Formula	Space group	Case	Functional	Remark	Result	experimental value
NaCu2Ta4O12	Immm	-	HSE06 hybrid DFT	-	maximum local magnetic moment 0.75 Bohr magnetons; Js 0.05 T	-
NiPtO3	P2_1/c	-	r2SCAN+U	-	calculated min. direct gap 1.96 eV	-
ZnBeGeSiN4	Pc	-	HSE06 hybrid DFT	-	net magnetization 0.0 μ_B/atom	-
Ag2MgSn2Cl8	C2	-	HSE06 with spin-orbit coupling where it matters, at 300 K	-	hole density-of-states effective mass (HSE06) 6.86 m0	-
CsIr2B2	I4/mmm	-	r2SCAN+rVV10	-	volume per atom 20 Å³ per atom	-
Rb2TlAsO3	P2_13	-	r2SCAN meta-GGA	-	ρ 5.26 g/cm^3; cohesive energy of the solid 3.64 eV atom⁻¹	-
Al2Ge5O13	P-1	-	DD-RSH-CAM with spin-orbit coupling	-	calculated difference between the lowest direct and fundamental band gaps (E_dir − Eg) in DD-RSH-CAM 0.06 eV	-
MoO3	P6_322	-	r2SCAN meta-GGA	-	enthalpy of formation -2.1 eV atom⁻¹	MoO3 (Pnma): formation enthalpy = -745.3 kJ/mol (298 K, Kubaschewski thermochemical tables)
Li2MgSe2	P4_2/nmc	-	r2SCAN+rVV10	-	ρ 3.10 g/cm^3; formation energy ΔEcp relative to the most competing phases 58 meV per atom; cohesive energy of the solid 3.48 eV atom⁻¹	-
La2HfO5	Pnma	-	HSE06 hybrid DFT	-	net magnetization 0.0 μ_B/atom	-
BiNi4O8	R-3m	-	r2SCAN meta-GGA	-	volume per atom 12 Å³ per atom	-
Pd2Te3S	P63/mmc	-	r2SCAN+rVV10	-	net magnetization 0.0 μ_B/atom	-
MnFe2Co3	P-3m1	-	r2SCAN meta-GGA	-	volume per atom 12 Å³ per atom	-
TiTaAuN(0001) surface	P-3m1	-	r2SCAN meta-GGA	-	vacuum work function 4.2 eV	-
Mn6Sc2O9	P-31m	-	r2SCAN meta-GGA	-	net magnetization 0.0 μ_B/atom	-
Sc3MoO6(0001) surface	R-3	-	r2SCAN+U	may be polar	surface energy per unit area 1.6 J/m²	-
Sc2SiAs	Cmcm	-	r2SCAN meta-GGA	-	volume per atom 19 Å³ per atom	-
Ag16Mg7SnGe8Se32(210) surface	P-4	-	r2SCAN meta-GGA	-	surface energy per unit area 0.4 J/m²	-
SrY4Si3O13	P21/m	-	r2SCAN meta-GGA	-	depth of the electron polaron state below the conduction band minimum 2.90 eV; electron self-trapping energy 0.71 eV; depth of the self-trapped electron level on Y 2.90 eV	-
Hf4TlC2Bi3	P-3m1	-	r2SCAN meta-GGA	-	volume per atom 23 Å³ per atom	-
VMnCo2	Fm-3m	-	r2SCAN meta-GGA	-	modulus of rigidity (G) 107 GPa; Young modulus 270 GPa	-
Ti3Ge7WTcF32	Cm	-	r2SCAN+U+rVV10	-	calculated energy band gap 2.1 eV	-
CuTcO4	Pbcn	-	r2SCAN+U+rVV10	-	ρ 5.54 g/cm^3; formation energy ΔEcp relative to the most competing phases 43 meV per atom	-
CsTi15AlSn4Bi4	P-6m2	-	r2SCAN+rVV10	the magnetic order is undecided	maximum local magnetic moment 0.53 Bohr magnetons; Js 0.04 T; absolute spin polarisation at the Fermi level 12 %	-
Fe2Zn	C2/m	-	r2SCAN meta-GGA	-	modulus of rigidity (G) 44 GPa; Young modulus 120 GPa	-
Sc2V3O8(010) surface	P-1	-	r2SCAN+U	-	H2O adsorption energy (ΔE_ads) at a cationic metal or metalloid center -1.36 eV; NH3 adsorption energy (ΔE_ads) at a cationic metal or metalloid center -1.48 eV; cation-site adsorption energy of H2O relative to that of NH3 0.11 eV	-
MgTlAs	P2_1/m	-	r2SCAN meta-GGA	-	volume per atom 26 Å³ per atom	-
Zr3TlC2Sb	P3m1	-	r2SCAN meta-GGA	-	ρ 8.12 g/cm^3; formation energy ΔEcp relative to the most competing phases 79 meV per atom; total density of states (TDOS) at EF 0.33 per eV per atom	-
LiTa4Se8	C2/m	spin-paired calculation	r2SCAN+D4	-	calculated energy band gap 0.0 eV	-
TaWN2	R-3m	-	r2SCAN meta-GGA	-	volume per atom 12 Å³ per atom	-
La2RuIr5	P-3m1	-	r2SCAN+rVV10	-	ρ 15.25 g/cm^3; formation energy ΔEcp relative to the most competing phases 114 meV per atom; cohesive energy of the solid 7.12 eV atom⁻¹; total density of states (TDOS) at EF 0.82 per eV per atom	-
ScTi3C3N(01-18) surface	R3m	-	r2SCAN meta-GGA	-	surface energy per unit area 1.6 J/m²	-